Li2TaNbO6 (space group C2), +1% uniaxial strain along [010] / PBE / hole mass (harmonic mean over directions) 1.570 m_e / energy relative to the unstrained cell 0.459 meV/atom / uniaxial stress, positive in tension 1.562 GPa
FePtNi2 (space group Pmmm) / MACE-MPA-0 (machine-learned potential) / volume 12.6 Å³/atom
FeCoNi2B2 (space group Fmm2), -1.2% uniaxial strain along [010] / PBEsol / longest distance from Co to its first shell of neighbours 2.666 Å / mean transverse strain 0.381 %
PdNi (space group P-3m1), -1% biaxial strain in the (0001) plane / MACE-MPA-0 (machine-learned potential) / volume 13.2 Å³/atom
GaAl2 (space group I4/mmm), at 5 GPa / PBEsol (remark: without LO-TO splitting) / highest zone-center phonon frequency 311 cm-1
hexagonal GeSb4Te7 (space group P-3m1) / rVV10 / lattice constant a 4.377 Å / lattice constant c 23.96 Å / density 6.068 g/cm³ / mean distance to the nearest neighbour 3.073 Å; vs lab value: a = 4.24, c = 23.8 Å (hexagonal layered 12-layer stack, powder X-ray diffraction), density 6.503 g/cm³ (trigonal, calculated from lattice parameters)
WMoSe2Te2 (space group P-6m2) / SevenNet-0+D3(BJ) (machine-learned potential) (remark: without LO-TO splitting) / highest zone-center phonon frequency 339 cm-1
hexagonal Rb3Sb (space group P63/mmc), -1.2% biaxial strain in the (0001) plane / rSCAN / computed band gap 0.39 eV; vs lab value: Rb3Sb (cubic): band gap 1.0 eV (p-type)